DFT results

Pd₃CuO (Pm3̄m, No. 221) by PET-OMat-S (machine-learned potential) (remark: without LO-TO splitting) -> ω_max(Γ) 525 1/cm
CuPtF6 (P-1) by DFT-PBEsol -> average volume per atom 12.3 Å³/atom; vs measured: volume = 12.28 Å³/atom (diffraction)
MgErIr₄ (F4̄3m, No. 216) by MACE-MPA-0 (machine-learned potential) (remark: without LO-TO splitting) -> ω_max(Γ) 232 1/cm
Sc₂AlNbO₇ (Cm, No. 8) by HSE06+BSE -> binding energy of the lowest Q = 0 exciton 1.464 eV, EX (lowest bright state) 4.447 eV, strong-absorption onset (α = 10 μm⁻¹) 4.894 eV, optical reflectivity at a wavelength of 589 nm 10.88 %, real part of the complex refractive index at 589 nm 1.985